- Na3YCl6 [R-3]: PET-MAD-S 1.6 (machine-learned potential) volume per atom 26.5 Å^3/atom; vs observed: Na3YCl6 (P21/c): volume 25.23 Å³/atom (293 K, diffraction)
- rutile-type OsO2, bismuth substituting for osmium, 1 in every 8 substituted: GGA-PBEsol near-Fermi-level density of states (DOS, window half-width ≈ 0.4 eV) 0.560 states/eV per atom
- orthorhombic PtGe, tin substituting for germanium, 1 in every 16 substituted: GGA-PBEsol substitutional energy 0.12 eV
- (100) ordered Zr0.5Ti0.5Si surface [Pmn21, #31], 3.7 Å thin film: LDA near-Fermi-level density of states (DOS, window half-width ≈ 0.2 eV) 0.775 states/eV per atom
- (010) TlBS3 surface [P21/c, #14], 17.6 Å thin film: r²SCAN mean nearest-neighbour (NN) spacing 2.162 Å, distance between the top and bottom atomic planes of the slab 15.69 Å, min. internuclear distance 1.900 Å
- ordered Ge0.75Si0.25O2 [P2, #3], neutral antisite silicon on the germanium sublattice (site 3 of 3), cell size N_atoms = 24: GGA-PBEsol calculated max. energy gap near EF 2.586 eV, calculated E_LUMO − E_HOMO 2.586 eV
- MgBi2TiO6 [R-3, #148]: GGA-PBEsol cell parameter a 5.634 Å, c 13.32 Å, D_calc 7.977 g cm⁻³, mean nearest-neighbour (NN) spacing 2.055 Å, min. internuclear distance 1.959 Å
- (110) ordered Ga0.5Al0.5N surface [P4/mmm, #123], 8.3 Å thin film: rSCAN calculated band gap 1.41 eV
- ordered Hf0.5Ti0.5S3 [Pm, #6], atomically thin sheet, N = 2 layers: PBE+D3(BJ) mean nearest-neighbour (NN) spacing 2.301 Å, distance between the outermost atomic planes 14.53 Å, average interlayer distance d 8.746 Å
- Y2InAlO6 [R3, #146]: r²SCAN calculated band gap 4.50 eV
- BaAg2HfO4 [C2/m, #12]: MACE-MPA-0 (machine-learned potential) min. optical phonon freq. at Γ (imag. as negative) 53.17 cm-1
- In2GaAs2Sb [P3m1, #156], neutral antisite arsenic on the gallium sublattice, cell size N_atoms = 24: RPBE (remark: doubtful) near-Fermi-level density of states (DOS, window half-width ≈ 0.4 eV) 0.106 states/eV per atom
- (100) ordered GaP0.6As0.4 surface [I-4m2, #119], 7.9 Å thin film: PBE+D4 calculated band gap 1.16 eV; vs observed: bulk GaP0.6As0.4 (alloy, F-43m): band gap 2.1 eV (300 K)
- (0001) corundum-type Ti2O3 surface [R-3c, #167], 9.3 Å thin film: r²SCAN near-Fermi-level density of states (DOS, window half-width ≈ 0.2 eV) 0.999 states/eV per atom
- SnSb2Te4 [R-3m, #166]: rev-vdW-DF2 volume per atom 32.6 Å^3/atom; vs observed: volume 31.94 Å³/atom (diffraction)
- (11-20) ordered Ta0.5Nb0.5C surface [P-6m2, #187], 6.1 Å thin film: GGA-PBE E_surf 2.42 J/m²